First-principles data

We ran HSE06 on Ag4Cd2SiGeS8 (Pm) (-2% biaxial strain in the (001) plane) and found that its volume is 22.4 Å³ per atom.
We ran rigid-ion Morse (force field) on perovskite MgGeO₃ and found that its volume is 9.4 Å³ per atom. Experiment gives MgGeO3 (C2/c) a volume of 10.88 Å³/atom (293 K, diffraction).
We ran PBEsol on Zr₃GeO₈ (I-42m) (+1.6% axial strain in the [001] direction) and found that its volume is 10.9 Å³ per atom. Experiment gives unstrained Zr3GeO8 (I-42m) a volume of 10.91 Å³/atom (diffraction).
When Ag2Cu2O3 (I41/amd) is calculated with PBEsol (remark: doubtful), the volume is 13.0 Å³ per atom. Measurements on it find a volume of 13.22 Å³/atom (diffraction).
When Cs₂SI₂Br₄ (I4/mmm) is calculated with r²SCAN, the volume is 37.4 Å³ per atom.
We ran PET-MAD-S 1.6 (machine-learned potential) on Bi₆Y₅La (C2/m) (-2.4% axial strain in the [100] direction) and found that its volume is 32.2 Å³ per atom.
When ZnSe (R-3m) is calculated with rev-vdW-DF2, the volume is 25.2 Å³ per atom. In experiments on ZnSe (F-43m), the volume is 22.55 Å³/atom (diffraction).
When In₃CuZr₄ (P4/mmm) is calculated with r2SCAN+SOC, the volume is 20.7 Å³ per atom.
When Mg₂PbSnSe₂Te₂ (P3m1) (biaxially strained by -1% in the (0001) plane) is calculated with PBEsol, the volume is 30.4 Å³ per atom.
We ran HSE06+D3 on SiH₄ (C2/c) (under 6 GPa) (remark: doubtful: two programs disagree under rev-vdW-DF2) and found that its volume is 8.4 Å³ per atom.
We ran r²SCAN on Sc₃AsOS₂ (C2/m) and found that its volume is 19.4 Å³ per atom.
We ran PBEsol on Al (Im-3m) (under 5 GPa) and found that its volume is 15.6 Å³ per atom. Measurements on Al (Fm-3m) at ambient pressure find a volume of 16.41 Å³/atom (diffraction).
We ran HSE12s on Ag₃Sr (R-3m) and found that its volume is 26.1 Å³ per atom.
When Ga₂PSb (P3m1) (P3m1-type order, 12% pairs of dissimilar atoms) is calculated with r²SCAN, the volume is 24.4 Å³ per atom.
We ran r2SCAN+D3(BJ) on Pt₂NbSSe₅ (Cm) and found that its volume is 21.5 Å³ per atom.
When Fe₂Li₂Sr₃O₅Se₂ (I4/mmm) is calculated with PBEsol, the volume is 14.8 Å³ per atom.
We ran Stillinger-Weber (force field) on Zn₄SeSTe₂ (Ama2) and found that its volume is 24.9 Å³ per atom.
We ran r²SCAN on Al₃Co₄Ti (P4/mmm) and found that its volume is 11.7 Å³ per atom.
When BiMgRbCl₆ (P312) is calculated with MACE-MPA-0 (machine-learned potential), the volume is 34.2 Å³ per atom.
When Al₄Ga₂P₃Sb₃ (P-4m2) (biaxially strained by -1.2% in the (001) plane) is calculated with HSE06, the volume is 24.2 Å³ per atom.
When RuTa₃ (P4/mmm) (biaxially strained by +1.5% in the (001) plane) is calculated with r²SCAN, the volume is 17.1 Å³ per atom.
When W2Co4CuNi (P4/nmm) is calculated with PBEsol, the volume is 11.4 Å³ per atom.
We ran SevenNet-l3i5 (machine-learned potential) on AuV (P4/mmm) and found that its volume is 15.8 Å³ per atom.
We ran PBEsol on TaGe₂ (Fddd) and found that its volume is 17.7 Å³ per atom. Experiment gives TaGe2 (P6222) a volume of 15.79 Å³/atom (diffraction).